First-principles data

Sn₄GeTe₅ (I4) (+1.12% shear strain between [100] and [001]) was studied in HISS, where its calculated band gap equals 0.5 eV.
Cd₄STe₃ (Pmn2₁) was studied in HISS, where its effective mass of electrons equals 0.13 m0.
Within PBEsol, ScGa6AlN8 (P-42m) is found to have a second-order elastic constant C33 of 252.8 GPa, a second-order elastic constant C44 of 121.2 GPa, a Hill-averaged Poisson ratio of 0.293, a polycrystalline P-wave velocity of 7.447 km s⁻¹, an aggregate shear-wave velocity V_S of 4.031 km s⁻¹ and a Debye temperature (elastic) of 591.7 K.
Within PBEsol, Li₂InBS₄ (I4̄) is found to have a G_VRH of 23.32 GPa, a Hill Young's modulus E_H of 60.79 GPa, a second-order elastic constant C11 of 76.40 GPa, a second-order elastic constant C12 of 30.03 GPa and a second-order elastic constant C13 of 45.56 GPa.
Within PBEsol, Ga₅Al₂SbAs₆ (R3m) (+2% uniaxial strain along [11-20]) is found to have a strain energy per atom of 2.717 meV/atom and an applied uniaxial stress (σ > 0 for tension) of 1.895 GPa.
YAlSi (P6̄m2) was studied in r2SCAN+D3(BJ)-ATM, where its E_form equals -0.7 eV per atom.
calcium sulphate (Pmn2₁) was studied in HSE06, where its calculated band gap equals 7.8 eV.
In₄Se₃S₃ (Cm) was studied in LDA (remark: doubtful: it includes the strain energy of another functional's geometry), where its E_form equals -0.6 eV per atom.
Within PBEsol, In₂GaAlP₄ (P3m1) (at 2 GPa) is found to have a lowest optical-branch frequency at the BZ center (negative for an imaginary mode) of 44.24 1/cm.
Sr4Ag3AuBi4 (Cm) was studied in vdW-DF-cx, where its average DOS within approximately ±0.4 eV of the Fermi level equals 0.096 states/eV per atom.
Zr₂GaC (R3m) was studied in HSE06, where its average DOS within approximately ±0.2 eV of the Fermi level equals 0.239 states/eV per atom and its mean Fermi velocity ⟨v_F⟩ equals 6.277 10⁵ m/s.
Within r2SCAN, BaPtIrGe2 (I-4m2) is found to have an average DOS within approximately ±0.2 eV of the Fermi level of 0.379 states/eV per atom.
TiRhAs (F-43m) (+2% uniaxial strain along [111], other dimensions held) was studied in SCAN+rVV10, where its strain energy per atom equals 5.004 meV/atom and its applied uniaxial stress (σ > 0 for tension) equals 5.347 GPa.
Within PBEsol, La₂ZrNbGe₂ (Immm) (remark: without LO-TO splitting) is found to have a highest optical phonon frequency at Γ of 224 1/cm.
Within PBEsol, rock-salt BaO (Fm-3m) is found to have a static dielectric constant ε_0 of 108. Experimentally, BaO (Fm-3m) has a static permittivity of 31.1 (two-terminal capacitance at 1 MHz).
Within HSE06+D3(BJ), indium monosulfide (Fm3̄m) is found to have a calculated band gap of 0.0 eV. Experiment gives InS (orthorhombic, Pnnm) a band gap of 1.9 eV.
Within PBEsol, alpha-zinc dichloride is found to have a static dielectric constant ε_0 of 5.
MgScAuCu (F-43m) was studied in vdW-DF, where its mean atomic volume equals 18 A^3/atom.
Within r2SCAN+rVV10, CoNiSn₄ (R3̄m) is found to have an E_form of -0.1 eV per atom.
SiGe₇O₁₆ (P1) was studied in rigid-ion Morse (force field), where its mean atomic volume equals 14 A^3/atom.
Mg₂ZrO₄ (C2/m) was studied in LDA+U, where its effective mass of electrons equals 0.76 m0.
Sr2RhGaN (P4/mmm) was studied in optB88-vdW (remark: doubtful: it includes the strain energy of another functional's geometry), where its E_form equals -0.6 eV per atom.
Within HSE06, Hg₂Mg₃S₂Te₃ (Imm2) is found to have an effective mass of electrons of 0.14 m0.
Within LDA (VWN), VPt₂S₃Se₃ (P3m1) is found to have a calculated band gap of 0.0 eV.